Calculated properties

1. Sn₃InLu₂O₆ in C2/m: DFT (r2SCAN) lowest zone-center optical phonon frequency (negative if imaginary) 51.14 1/cm
2. Bi₃Sn₂Hf₄Sb₃ in Fmm2: DFT (r2SCAN) mean interatomic distance between bismuth and its 5 nearest neighbouring atoms 3.003 Å
3. MoZrS₄ in Pm, +3% biaxial strain in the (001) plane: r²SCAN+D3(BJ) computed bandgap 0.00 eV
4. HgNa₂Br₄ in Cmmm: DFT (PBEsol) enthalpy of formation -1.21 eV atom⁻¹
5. ordered GaP₀.₄Sb₀.₆ in I-4m2: DFT (r2SCAN) cell volume per atom 25.2 Å^3/atom
6. AlCoSi in P4/nmm: DFT (r2SCAN) unit-cell parameter a 3.792 Å, unit cell dimension c 5.448 Å, mass density 4.833 g/cm3, nearest-neighbor distance averaged over all atoms 2.381 Å, mean interatomic distance between silicon and its 10 nearest neighbouring atoms 2.556 Å
7. Pb₅S₂SeTe₂ in C2/m: DFT (PBEsol) (remark: doubtful) reciprocal of the direction-averaged inverse hole effective mass 0.118 m_0
8. Al3BP3Sb in Pmm2: PET-OMat-S (machine-learned potential) cell volume per atom 20.3 Å^3/atom
9. SnMg₂SiN₄ in I-42m, -1.5% uniaxial strain along [100]: DFT (r2SCAN) unit cell dimension c 9.515 Å, mass density 4.341 g/cm3, nearest-neighbor distance averaged over all atoms 1.879 Å, smallest first-neighbour distance of tin 2.084 Å, longest Sn–neighbour distance in the first coordination sphere 2.084 Å, ⟨ε⊥⟩ 0.588 %
10. InBi₂O₄F in C2/m: DFT (LDA) CBM effective mass 0.46 m_0
11. In₄As₃Bi in P-43m: DFT (PBEsol) Voigt–Reuss–Hill shear modulus 22.29 GPa, Hill-averaged Young's modulus 58.08 GPa, elastic stiffness coefficient c11 68.80 GPa, elastic stiffness coefficient c12 39.19 GPa, elastic stiffness coefficient c44 29.33 GPa, Poisson's ratio νH in the Hill approximation 0.303
12. PdTe2 in P-3m1: DFT (LDA) electronic DOS in a window of about ±0.2 eV centered on the Fermi energy 0.458 states/eV per atom, ⟨vF⟩ 7.289 10⁵ m/s
13. MgZrCuAg in F-43m: SevenNet-0 (machine-learned potential) (remark: without LO-TO splitting) highest phonon wavenumber at q = 0 (without LO–TO splitting) 230 1/cm
14. AgSrSi in P6₃/mmc, on the lattice of SrCuSi: DFT (PBEsol) (remark: without LO-TO splitting) highest phonon wavenumber at q = 0 (without LO–TO splitting) 387 1/cm
15. Ag2InGaF6 in C2/m: DFT (LDA) cell volume per atom 12.9 Å^3/atom
16. t-HfO₂, at 5 GPa: PET-OMAD-S (machine-learned potential) elastic stiffness coefficient c44 47.97 GPa, Poisson's ratio νH in the Hill approximation 0.311, aggregate compressional wave velocity VP 5.560 km/s, shear sound speed (polycrystalline) 2.911 km/s, Debye characteristic temperature from elastic data 441.5 K [measured: HfO2 (P21/c) at ambient pressure: Debye temperature 484 K (polycrystal, from elastic constants, from sonic-resonance elastic moduli); HfO2 (phase not stated) at ambient pressure: Poisson's ratio 0.25 (bulk value)]